First-principles data

We ran HSE06 on KPr₃C₂Te₃ (space group No. 20) (remark: 4f levels left out) and found that its theoretical band gap is 0.00 eV. We ran r2SCAN on Si₂O (space group No. 166) and found that its crystal density is 2.26 g/cm3, its decomposition energy ΔE_d (compound minus competing phases) is 401 meV per atom, its E_coh is 5.17 eV per atom and its density of states at the Fermi energy is 0.08 per eV per atom. We ran PBEsol on PdPtCdSn (space group No. 63) and found that its crystal density is 12.48 g/cm3, its decomposition energy ΔE_d (compound minus competing phases) is 62 meV per atom and its density of states at the Fermi energy is 0.30 per eV per atom. When M-dysprosium orthotantalate(010) surface (against: InP) is calculated with r2SCAN (remark: 4f levels left out), the depth of the valence band maximum below the vacuum level in semilocal DFT is 7.87 eV and the semilocal EA is 3.24 eV. When Li₃CuAl₂O₄F₂ (space group No. 164) is calculated with r2SCAN, the volume is 9.1 Å^3/atom. When Be₈Se₉ (space group No. 5) is calculated with r2SCAN+rVV10, the crystal density is 4.32 g/cm3, the decomposition energy ΔE_d (compound minus competing phases) is 57 meV per atom and the E_coh is 4.09 eV per atom. When ZrSe₂ (zirconium(IV) selenide) (space group No. 165) is calculated with optB86b-vdW, the crystal density is 5.22 g/cm3 and the decomposition energy ΔE_d (compound minus competing phases) is 18 meV per atom. As measured, ZrSe2 (hexagonal, P-3m1) has a density of 5.48 g/cm³. When the (11-1) surface of SnO₂ (tin(IV) oxide) (space group No. 14) is calculated with r2SCAN+rVV10, the IP is 7.41 eV. In experiments on SnO2 (rutile, P42/mnm), the ionisation energy is 8.5 eV. We ran the study of a defect (r2SCAN, against HSE06's band edges, with one trapped carrier's self-interaction removed) on Ta-site Zr (Zr_Ta) in Ta₂O₅ (ditantalum pentoxide) (space group No. 12) and found that its impurity formation energy for a Fermi level at the center of the band gap is 0.30 eV. When Hg₃ZnF₄ (space group No. 148) is calculated with r2SCAN+rVV10, the crystal density is 7.40 g/cm3, the decomposition energy ΔE_d (compound minus competing phases) is 177 meV per atom and the E_coh is 2.43 eV per atom. We ran r2SCANh on Sc₄TeS₅ (space group No. 5) and found that its E_form is -2.04 eV per atom. When HgIn2Se3S (space group R-3m) is calculated with HSE06, the theoretical minimum direct band gap is 0.73 eV and the theoretical band gap with SOC is 0.54 eV.